HfZrSnO6 (space group P3m1) was studied in MACE-MPA-0 (machine-learned potential), where its volume equals 11.2 Å³/atom.

Within PBEsol, Mg$_{4}$SnSiO$_{8}$ (space group C2/m) is found to have a density of 4.146 g/cm³, a mean distance to the nearest neighbour of 1.900 Å, a lattice constant a of 10.32 Å, a lattice constant b of 5.917 Å, a lattice constant c of 5.978 Å and a β of the conventional cell of 125.2 °.

BiVC$_{2}$ (space group P3m1) was studied in PET-OMat-S (machine-learned potential) (remark: doubtful: it includes the strain energy of another functional's geometry), where its formation energy equals 0.82 eV/atom.

Mg$_{3}$Zn$_{2}$O$_{5}$ (space group R$\bar{3}$m) was studied in SevenNet-l3i5+D3(BJ) (machine-learned potential), where its shear modulus (Hill average) equals 86.09 GPa, its Young's modulus (Hill average) equals 219.2 GPa, its elastic constant C11 equals 286.1 GPa, its elastic constant C12 equals 99.78 GPa, its elastic constant C13 equals 95.62 GPa and its elastic constant C33 equals 293.5 GPa.

Within LDA, GeSi$_{3}$C$_{4}$ (space group Pmm2) (pressurized to 2 GPa) is found to have a volume of 10.8 Å³/atom.

Within EAM (force field), TiCu2Al (space group P4mm) (remark: doubtful: it relaxed to a cell whose proportions differ from the given one's by over 8%) is found to have a lowest optical phonon at the zone centre (negative if imaginary) of 151.4 cm⁻¹.

Within MACE-MPA-0 (machine-learned potential), lanthanum oxide (space group P6/mmm) (+2% equibiaxial strain in (0001)) is found to have an energy relative to the unstrained cell of 9.382 meV/atom and a mean in-plane stress, positive in tension of 3.216 GPa.

AgNbS3 (space group R3) (R3 order with 75% unlike pairs) was studied in r2SCAN, where its volume equals 21.0 Å³/atom.

Within PBE, FePtNi6 (space group Pmm2) is found to have a lattice constant a of 4.140 Å, a lattice constant b of 5.117 Å, a lattice constant c of 4.411 Å, a density of 10.72 g/cm³, a mean distance to the nearest neighbour of 2.511 Å and a shortest distance from Pt to its first shell of neighbours of 2.557 Å.

Ba$_{2}$ZrPbO$_{6}$ (space group P4/mmm) was studied in r2SCAN, where its bulk modulus equals 148 GPa.

2H delafossite copper indium oxide was studied in PET-OMAD-S+D3(BJ) (machine-learned potential), where its volume equals 13.4 Å³/atom. As measured, CuInO2 (R-3m) has a volume of 13.60 Å³/atom (diffraction).

Sn2AsBr (space group No. 31) ((010) biaxial strain, ε = +1%) was studied in rev-vdW-DF2, where its hole mass (harmonic mean over directions) equals 0.331 m_e, its energy relative to the unstrained cell equals 0.864 meV/atom and its mean in-plane stress, positive in tension equals 0.495 GPa.

Within PBE+D3(BJ), monoclinic indium monoselenide (remark: without LO-TO splitting) is found to have a highest zone-center phonon of 212 cm-1. When InSe (gamma (layered), R3m) is measured, the highest zone-centre phonon is 227 cm⁻¹ (Raman).

rock salt nickel oxide was studied in PBE (remark: not the ground state), where its density of states within about 0.2 eV of the Fermi level equals 0.258 states/eV per atom, its mean Fermi velocity equals 2.344 10⁵ m/s, its spin polarisation near the Fermi level equals 17.32 % and its largest spin moment on one atom equals 1.631 μB. When it is measured, the ordered moment is 2 μB (rock salt, for Ni).

Within RPBE, Sr$_{2}$TiSnO$_{6}$ (space group P4mm) (+2.25% equibiaxial strain in (001)) (remark: doubtful) is found to have a hole mass (harmonic mean over directions) of 1.125 m_e.

Within SevenNet-0 (machine-learned potential), MgCd$_{2}$Zn$_{5}$Se$_{8}$ (space group P3m1) is found to have a lowest optical phonon at the zone centre (negative if imaginary) of 18.06 cm⁻¹.